DFT results

* wolframite-type MoNiO$_{4}$: HLE17 highest spin moment of any atom 1.605 μ_B; vs experimental value: MoNiO4 (C2/m): ordered moment 1.62 μB (for Ni, 1.5 K, neutron powder diffraction)
* LiAgAlGaS4 (I-4): HSE06 calculated lowest direct band-gap energy E$_{dir}$ 3.627 eV, isotropic shear modulus μ (Hill approximation) 23.81 GPa, Young's modulus E in the Hill approximation 62.50 GPa, single-crystal elastic constant C11 77.12 GPa, single-crystal elastic constant C12 40.84 GPa, single-crystal elastic constant C13 47.72 GPa
* Bi$_{4}$Au$_{3}$AgO$_{8}$ (R$\bar{3}$m): BLYP (remark: doubtful: it includes the strain energy of another functional's geometry) formation energy from the elements -0.76 eV atom⁻¹
* Mo$_{2}$W$_{6}$Cr$_{3}$ (C2/m): HISS calculated energy gap 0.00 eV
* V2CO (P63/mmc), +3.6% shear strain between [0001] and [1-100]: LDA N(E) within ~0.2 eV of E$_{F}$ 0.631 states/eV per atom
* beta-WB (Cmcm), under uniaxial strain of +1.6% in the [010] direction: HSE06 N(E) within ~0.2 eV of E$_{F}$ 0.329 states/eV per atom, Fermi-surface average of v$_{F}$ 7.975 10⁵ m/s, energy relative to the unstrained structure 3.298 meV per atom, applied uniaxial stress (σ > 0 for tension) 6.360 GPa
* Zn$_{4}$PtSr (P$\bar{6}$m2): SevenNet-l3i5 (machine-learned potential) (remark: without LO-TO splitting) highest optical phonon frequency at Γ 195 cm-1
* TiYF$_{6}$ (Fm$\bar{3}$m), under biaxial strain of +0.5% in the (110) plane: WC N(E) within ~0.2 eV of E$_{F}$ 0.884 states/eV per atom, degree of spin polarisation around E$_{F}$ 100 %, highest spin moment of any atom 0.886 μ_B